DFT results

## triclinic GeN₈Si₂Zn₄Zr (space group P1, No. 1)
PET-OMat-S (machine-learned potential) results
volume per atom: 11.7 Å³/atom

## trigonal O₂Sn (space group P3₂21, No. 154)
PBE0@PBE results
theoretical min. direct gap: 4.009 eV
lab value: O2Sn (tetragonal, P42/mnm): band gap 3.6 eV

## defect chalcopyrite CdGa2Se4 (space group I-4), +4.5% biaxial strain in the (001) plane, other dimensions held
mBJ results
electron band mass: 0.23 m₀
lab value: unstrained CdGa2Se4 (I-4): electron mass 0.14 m_e (single crystal, 13 K, analysis of measured exciton spectra)

## Hf2Ti3N5 (space group Immm), +3% biaxial strain in the (010) plane
DFT (PBEsol) results
volume per atom: 10.7 Å³/atom

## TaRuIrCo (space group Pmmm), -1% biaxial strain in the (100) plane
DFT (PBEsol) results
DOS within ~0.2 eV of E_F: 0.797 states/eV per atom
Fermi velocity averaged over the Fermi surface: 4.144 10⁵ m/s
strain energy E_s: 3.674 meV per atom
⟨σ_∥⟩ (tension positive): -4.424 GPa

## orthorhombic LiMnNiO₄ (space group Imma, No. 74)
PBE+U results
unit-cell parameter a: 5.720 Å
b: 5.742 Å
unit-cell parameter c: 8.498 Å

## orthorhombic Mo₂ReS₈Ti (space group Pmm2, No. 25)
DFT-LDA results
DOS within ~0.4 eV of E_F: 0.454 states/eV per atom

## cubic Ag₂O
DFT (PBE) results
lowest zone-centre optic mode frequency (negative when imaginary): 44.76 cm-1

## orthorhombic MnN₂Si (space group Pna2₁, No. 33), (010)-plane biaxial strain: +1%, cell clamped out of plane
DFT (r2SCAN) results
mean distance to the closest neighbouring atom: 1.838 Å
shortest N–neighbor distance in the first coordination shell: 1.743 Å
longest N bond length in the first coordination shell: 1.758 Å

## orthorhombic Al₃BSb₄ (space group Amm2, No. 38)
PET-MAD-S 1.6 (machine-learned potential) results
lowest zone-centre optic mode frequency (negative when imaginary): 46.13 cm-1

## tetragonal AsLiN₄NaP (space group I4̄, No. 82)
LAK results
remark: doubtful
harmonic average of the effective mass of holes over crystal directions: 1.422 m₀

## rhombohedral C₂ErTa (space group R3̄m, No. 166)
DFT (r2SCAN) results
volume per atom: 12.7 Å³/atom

## hexagonal B₂Mn (space group P6/mmm, No. 191), biaxial ε_∥ = +2.25%, (0001) plane
AM05 results
DOS within ~0.4 eV of E_F: 0.272 states/eV per atom
maximum spin magnetic moment on a single atom: 2.218 μ_B
lab value: unstrained B2Mn (P6/mmm): ordered moment 2.6 μB (powder, for Mn, neutron diffraction)

## monoclinic As₅Ga₆P (space group Cm, No. 8)
HSE06@PBE results
theoretical min. direct gap: 1.130 eV

## orthorhombic B₇InN₈ (space group Cmm2, No. 35), under 4 GPa
rev-vdW-DF2 results
unit-cell parameter a: 5.312 Å
b: 11.89 Å
unit-cell parameter c: 4.567 Å
theoretical density: 3.485 g/cm^3
mean distance to the closest neighbouring atom: 1.489 Å
shortest In–neighbor distance in the first coordination shell: 1.861 Å

## monoclinic Br₂NbSe₂ (space group C2/m, No. 12)
DFT-LDA results
remark: doubtful
electron band mass: 0.52 m₀